{"formula": "sodium hexafluorotitanate", "sg": "Fddd, no. 70", "case": "ion: Na, by: vacancy", "xc": "the learned potential PET-MAD (on structures that it relaxed and DFT didn't)", "migration barrier for Na by vacancies, by a learned potential [eV]": 0.06, "migration barrier for Na by vacancies in all three directions, by a learned potential [eV]": 0.18}
{"formula": "SrFeO4", "sg": "Pnma", "xc": "r2SCAN+U", "largest atomic moment [μB]": 1.43, "magnetisation [T]": 0.00, "lead of parallel spins over the best other order [meV per magnetic atom]": -9}
{"formula": "Mo₉H", "sg": "I4̄m2, no. 119", "xc": "r2SCAN meta-GGA", "density [g/cm³]": 9.99, "energy above competing phases [meV/atom]": 57, "cohesive energy [eV/atom]": 5.24, "states at Fermi level [per eV per atom]": 0.65}
{"formula": "sulfur dichloride", "sg": "P2₁, no. 4", "xc": "r2SCAN+D4", "computed least direct gap [eV]": 1.97}
{"formula": "TlY₂F₇", "sg": "Cmmm, no. 65", "xc": "DD-r2SCANH with spin-orbit coupling", "excess of the least direct gap over the band gap by DD-r2SCANH [eV]": 0.38}
{"formula": "Tc₃Pd", "sg": "P6₃/mmc, no. 194", "xc": "r2SCAN meta-GGA", "volume [Å³ per atom]": 14.3}
{"formula": "NaTiVO₄", "sg": "P2₁, no. 4", "xc": "r2SCAN+U", "largest atomic moment [μB]": 1.42, "magnetisation [T]": 0.00, "lead of parallel spins over the best other order [meV per magnetic atom]": -33}
{"formula": "La₃MgC", "sg": "Pm3̄m, no. 221", "xc": "r2SCAN meta-GGA", "formation energy [eV per atom]": -0.13}
{"formula": "Sc₄Ru₇SiAs₅", "sg": "Amm2, no. 38", "xc": "r2SCAN meta-GGA", "volume [Å³ per atom]": 15.5}
{"formula": "Ba₂SnOS₃", "sg": "P2₁/m, no. 11", "xc": "HSE06 hybrid DFT", "computed band gap [eV]": 3.59}
{"formula": "CsLiSO4", "sg": "F-43m", "xc": "r2SCAN meta-GGA", "volume [Å³ per atom]": 17.0, "observed": "CsLiSO4 (Pnma): volume = 16.19 Å³/atom (diffraction)"}
{"formula": "Ba₂TaO₃N", "sg": "Cmcm, no. 63", "xc": "r2SCAN, of the electrons alone, at long wavelengths", "refractive index": 2.306, "birefringence": 0.371}
{"formula": "LiBO2", "sg": "P41212", "xc": "DFT (PBE)", "formation energy [eV per atom]": -2.36, "observed": "LiBO2 (monoclinic, P21/c): formation enthalpy = -1018 kJ/mol"}
{"formula": "Ga₃V(OH)₁₂", "sg": "P1, no. 1", "xc": "r2SCAN+rVV10", "formation energy [eV per atom]": -1.50}
{"formula": "U2ZrB4H2", "sg": "R-3m", "xc": "DFT (PBE)", "net magnetic moment [μB per atom]": 0.00}
{"formula": "V₄Os₂BeGa", "sg": "Pm, no. 6", "xc": "r2SCAN meta-GGA", "net magnetic moment [μB per atom]": 0.00}
{"formula": "ZnAl₂ZrN₄", "sg": "P6₃mc, no. 186", "xc": "r2SCAN meta-GGA", "volume [Å³ per atom]": 11.4}
{"formula": "Na₆FeCl₈", "sg": "Fm3̄m, no. 225", "xc": "r2SCAN+U", "volume [Å³ per atom]": 23.1}
{"formula": "Zr₁₀Fe₁₀Si₁₀H₉", "sg": "P4̄, no. 81", "xc": "DFT (PBEsol)", "formation energy [eV per atom]": -0.73}
{"formula": "sodium hydrosulfide", "sg": "R3m, no. 160", "xc": "r2SCAN meta-GGA", "volume [Å³ per atom]": 16.9}
{"formula": "manganese(III) arsenate", "sg": "C2/c, no. 15", "xc": "r2SCAN meta-GGA", "density [g/cm³]": 4.56, "energy above competing phases [meV/atom]": 7, "cohesive energy [eV/atom]": 4.55}
{"formula": "Na₂NiGe", "sg": "Cmcm, no. 63", "xc": "r2SCAN meta-GGA", "density [g/cm³]": 3.54, "cohesive energy [eV/atom]": 2.66, "states at Fermi level [per eV per atom]": 0.265}
{"formula": "RbCuF₄", "sg": "P6̄2m, no. 189", "xc": "r2SCAN meta-GGA", "formation energy [eV per atom]": -2.21}
{"formula": "PbAuSiTe₃", "sg": "C2/m, no. 12", "xc": "rev-vdW-DF2", "volume [Å³ per atom]": 32.8}
{"formula": "CrCoGe", "sg": "P6̄2m, no. 189", "xc": "DFT (PBE)", "net magnetic moment [μB per atom]": 0.33}
{"formula": "UNiSi", "sg": "Pnma, no. 62", "xc": "r2SCAN meta-GGA", "largest atomic moment [μB]": 1.39, "magnetisation [T]": 0.00, "size of the spin polarisation at Fermi level [%]": 0.0, "lead of parallel spins over the best other order [meV per magnetic atom]": -16}
{"formula": "Cu2Mg5F12", "sg": "C2/m", "xc": "HSE06 hybrid DFT", "computed band gap [eV]": 3.00}
{"formula": "Y₂SnSe₅", "sg": "C2/c, no. 15", "xc": "r2SCAN+rVV10", "formation energy [eV per atom]": -1.44}
{"formula": "Zr₃Te₂S₄", "sg": "P3m1, no. 156", "xc": "r2SCAN+rVV10", "net magnetic moment [μB per atom]": 0.00}
{"formula": "Rh₅Pt₂Al₆", "sg": "R3̄m, no. 166", "xc": "r2SCAN meta-GGA", "formation energy [eV per atom]": -1.08}
{"formula": "Ar₂LaMoF₆", "sg": "Fm3̄m, no. 225", "xc": "r2SCAN+U", "largest atomic moment [μB]": 1.78, "magnetisation [T]": 0.00, "lead of parallel spins over the best other order [meV per magnetic atom]": -1}
{"formula": "NaCuFeF₆", "sg": "Pc, no. 7", "xc": "r2SCAN+U", "net magnetic moment [μB per atom]": 0.44}